In experiments on unstrained Mg3BN3 (P63/mmc), the volume is 12.46 Å³/atom (diffraction). We ran optB88-vdW on Mg3BN3 (magnesium boron nitride) (P4/mmm) (biaxially strained by -1.6% in the (001) plane) and found that its cell volume per atom is 10.7 Å³/atom.
We ran r²SCANh+SOC on strontium lutetium bismuth oxide (Sr2LuBiO6) (Fm-3m) and found that its cell volume per atom is 14.8 Å³/atom.
We ran PET-OMat-S (machine-learned potential) on intermetallic Nb2Cr3Mo (R-3m) (biaxially strained by +1% in the (0001) plane) and found that its cell volume per atom is 15.0 Å³/atom.
We ran PBEsol+D3 on Ba2I3Br (P-4m2) and found that its cell volume per atom is 42.9 Å³/atom.